Computed values

[r2SCAN+D4] AgMg3Ca2 (No. 194): N(E) within ~0.4 eV of E_F = 0.584 states/eV per atom
[SevenNet-0 (machine-learned potential)] Ti2MoHf2S5Se5 (No. 8) (remark: doubtful: it includes the strain energy of another functional's geometry): mixing energy relative to Hf3Ti2S5Se5 and Mo3Ti2S5Se5 in the Cm structure = 22.70 meV per atom
[r2SCAN0] InGaZnO4 (R3m), Er substituting for In, 1 in 4 (remark: doubtful): calculated largest gap near E_F = 4.329 eV; vs experimental value: undoped InGaZnO4 (R-3m): band gap 3.27 eV (powder, optical gap)
[r2SCAN+D3(BJ)-ATM] In3Se2S2 (C2/m), (010) surface, 3.9 Å film: N(E) within ~0.2 eV of E_F = 0.643 states/eV per atom
[r²SCAN] InPt2Sc, (110) surface slab, slab thickness of about 7 Å: work function φ = 4.29 eV
[HSE12s] MnTlCs2Cl6 (No. 225): net spin moment = 0.40 Bohr magnetons per atom
[HSE03] Zr2Hf4C3N3 (No. 25): N(E) within ~0.4 eV of E_F = 0.216 states/eV per atom
[r²SCAN] Cd3Mg2S5 (No. 119), (1 0 0) face, 4.1 Å thick: EA = 3.49 eV
[r²SCAN] V2Cu3O8 (No. 14), Bi_Cu (site 1 of 2), 1 out of 6 (remark: not the ground state): unit-cell edge length a = 6.349 angstrom, unit-cell parameter b = 8.227 angstrom, unit-cell edge length c = 6.453 angstrom, average distance from the dopant site to its 4 nearest neighbors = 2.280 angstrom, per-atom volume change ΔV/V_0 = 4.340 %
[MS-B86bl] Ti5CuAl4 (P4/mmm), (101) surface, 11.1 Å film (remark: doubtful: it includes the strain energy of another functional's geometry): surface energy per unit area = 2.16 J/m²
[r2SCAN+D3(BJ)-ATM] GaRbPH (No. 156), Va_Rb (q = 0), 36-atom supercell, elemental reference states: E_form = 2.52 eV
[r2SCAN+D3(BJ)-ATM] Zn2HgCd2S5 (No. 8), (0 1 0) face, 6.0 Å thick: EA = 3.98 eV